tetragonal Ta₂VC₂Si (space group No. 107), neutral Ta-site vacancy (v_{Ta}) (5-fold site), calculated in a cell of 30 atoms
functional: DFT (r2SCAN)
DOS within ~0.4 eV of E_F: 0.314 states/eV per atom

BeHg4Se3TeS (space group C2)
functional: PET-OMAD-S (machine-learned potential)
formation enthalpy: -0.25 eV per atom

monoclinic TlZnCl₃ (space group No. 12)
functional: PET-MAD-S 1.6 (machine-learned potential)
V/N: 28.0 A^3/atom

rhombohedral ordered Ba₀.₅Sr₀.₅Te (space group No. 160), (112̄0) surface plane, 4.7 Å thick film
functional: DFT (PBEsol)
ionization energy: 4.19 eV

triclinic CuAgGeS₃ (space group No. 1)
functional: DFT (r2SCAN)
formation enthalpy: -0.35 eV per atom

trigonal Sc₂Ru₃Sn (space group No. 164), Fe replacing Ru (Fe_{Ru}) (next to 6 Sc and 2 Sn), site fraction 1/18
functional: HISS
DOS within ~0.4 eV of E_F: 0.358 states/eV per atom
spin polarisation in the vicinity of the Fermi level: -2.31 %
net μ_spin per cell: 2.417 Bohr magnetons
maximum local spin moment: 3.229 Bohr magnetons

tetragonal Ti₅MoCu₂ (space group No. 139), neutral Ti-site vacancy (V_{Ti}) (next to 2 Cu, 4 Mo and 8 Ti), calculated in a cell of 32 atoms
functional: DFT (r2SCAN)
DOS within ~0.4 eV of E_F: 1.254 states/eV per atom

BiSbS3 (space group C2/m), sheet, 1 layer
functional: GW (G0W0@r2SCAN)
calculated min. direct gap: 2.583 eV

monoclinic La₂Pt₂Ga₃Ge₃ (space group No. 5)
functional: MS0
DOS within ~0.4 eV of E_F: 0.284 states/eV per atom

tetragonal La₂Cu₄AlSn₃ (space group No. 115)
functional: hybrid DFT (HSE06)
DOS within ~0.4 eV of E_F: 0.321 states/eV per atom

monoclinic Sc₆Co₃AsP₂ (space group No. 5)
functional: BLYP
DOS within ~0.4 eV of E_F: 0.708 states/eV per atom

rhombohedral InSb₂Se (space group No. 160), free-standing 2D crystal, number of layers: 2
functional: DFT-LDA
remark: doubtful
WF: 5.39 eV

hexagonal YHBrI (space group No. 186)
functional: mTASK
calculated band gap: 4.79 eV

orthorhombic Ag₂SiO₃ (silver metasilicate) (space group No. 59)
functional: hybrid DFT (HSE06)
remark: doubtful: it includes the strain energy of another functional's geometry
formation enthalpy: -1.37 eV per atom

TaPdNiTe3 (space group P21/m), sheet, 2 layers
functional: HSE06+D3(BJ)
DOS within ~0.2 eV of E_F: 0.210 states/eV per atom

rhombohedral PtAgBi₂O₆ (space group No. 146), neutral O-site vacancy (V_{O}) (3-fold site), calculated in a cell of 30 atoms
functional: HSEsol
remark: doubtful: the average over energy may be far from the value at the Fermi level itself, and can even change the other way
DOS within ~0.4 eV of E_F: 0.256 states/eV per atom

rhombohedral CuCNSe (space group No. 160)
functional: DFT (PBEsol)
CBM effective mass: 0.47 mₑ

WO2Cl2 (space group Cc), sheet, 2 layers
functional: r2SCAN+rVV10
ionization energy: 8.37 eV

Pt3Pd7 (space group C2/m)
functional: DFT (PBEsol)
formation enthalpy: -0.02 eV per atom

cubic VMo (space group No. 221)
functional: DFT (r2SCAN)
DOS within ~0.4 eV of E_F: 0.857 states/eV per atom

stannite copper cadmium germanium selenide (space group No. 121), P replacing Se (P_{Se}), site fraction 1/16
functional: DFT (PBEsol)
substitutional energy: 0.78 eV

rhombohedral MgAl₁₀O₁₆ (space group No. 160), neutral Mg on the Al site (Mg_{Al}) (site 3 of 6), calculated in a cell of 27 atoms
functional: WC
net μ_spin per cell: 1 Bohr magnetons
maximum local spin moment: 0.079 Bohr magnetons

TlCdSb, (010)-oriented film, slab thickness of about 10 Å
functional: hybrid DFT (HSE06)
calculated min. direct gap: 0.751 eV

tetragonal FeGa₃ (iron trigallide) (space group No. 136)
functional: DFT (r2SCAN)
a: 6.185 Å
lattice parameter c: 6.496 Å
experiment: a = 6.265, c = 6.557 Å (powder X-ray diffraction with Si internal standard)